Simulation summary

* 3R-WS2 (space group R3m), sheet, 2 layers: optB88-vdW (remark: doubtful) ionization potential 5.42 eV [experiment: WS2 (R3m): ionisation energy 5.74 eV (film, 1 layer)]
* La4Y2O9(100) slab (space group C2/m), 13.5 Å thick film: DFT-r2SCAN EA 1.84 eV
* ordered Sn0.5Si0.5O2(100) slab (space group Pmn21), 6.0 Å thick film: RPBE ionization potential 7.24 eV
* FeScO3 (space group R32), neutral vacant oxygen site (Va_O) (next to 2 Fe and 2 Sc), 40-site supercell: DFT-r2SCAN net spin magnetisation per cell 0.000 μ_B, maximum spin magnetic moment on a single atom 3.777 μ_B